Simulation summary

Calculations on Co3Ti3GeSi2 [P-6] (uniaxial strain ε = -1.5% along [0001]) with TPSS yield a density of states within about 0.2 eV of the Fermi level of 0.813 states/eV per atom.
Calculations on Ni2Y [Fd-3m] with DFT (r2SCAN) yield a volume of 15.1 Å³ per atom. In experiments on Ni2Y (Fd-3m), the volume is 15.04 Å³/atom (diffraction).
With DFT-PBEsol, we obtain for Al4Pt2NiRh [Imm2] a lowest optical phonon at the zone centre (negative if imaginary) of 62.79 cm⁻¹.
Calculations on CdHgSSe [Cm] with N12 (remark: doubtful: it includes the strain energy of another functional's geometry) yield a formation energy of -0.33 eV per atom.
Calculations on HgSbP [R3m] (at the lattice parameters of HgAsP) with DFT-PBEsol yield a mean distance to the nearest neighbour of 2.748 Å and a mean distance from the Sb site to its 3 nearest neighbours of 2.521 Å.
Calculations on MnNa2F6 [P-31m] (opposite spins on successive (10-10) layers) with DFT-PBEsol yield a largest spin moment on one atom of 2.488 μB and an energy relative to the ferromagnetic start of -0.31 meV per Mn atom.
With DFT (r2SCAN), we obtain for Au3Li4Sb [I4/mmm] an elastic constant C33 of 76.35 GPa, an elastic constant C44 of 38.47 GPa, a Poisson's ratio (Hill average) of 0.301, a longitudinal speed of sound in a polycrystal of 3.074 km/s, a transverse speed of sound in a polycrystal of 1.641 km/s and an elastic Debye temperature of 216.1 K.
With MN15-L, we obtain for MoTiY2CSi2 [Cm] a density of states within about 0.2 eV of the Fermi level of 0.498 states/eV per atom.
With vdW-DF2, we obtain for Ag2RuO5 [I4mm] a volume of 16.7 Å³ per atom.
With PET-OMat-S+D3(BJ) (machine-learned potential), we obtain for Ag2SrGeS4 [Pmn21] ((100)-plane biaxial strain: +1.5%) (remark: doubtful: it relaxed to a cell whose proportions differ from the given one's by over 8%) an energy relative to the unstrained cell of 1.106 meV/atom and a mean in-plane stress, positive in tension of 0.486 GPa.
With PET-MAD-S 1.6 (machine-learned potential), we obtain for AgRu5W4 [C2/m] a volume of 14.7 Å³ per atom.
Calculations on Mn2SrBa3O6 [C2] (at the lattice parameters of Ba3SrCu2O6) with hybrid DFT (HSE06) yield a magnetic moment of 0.62 μB per atom.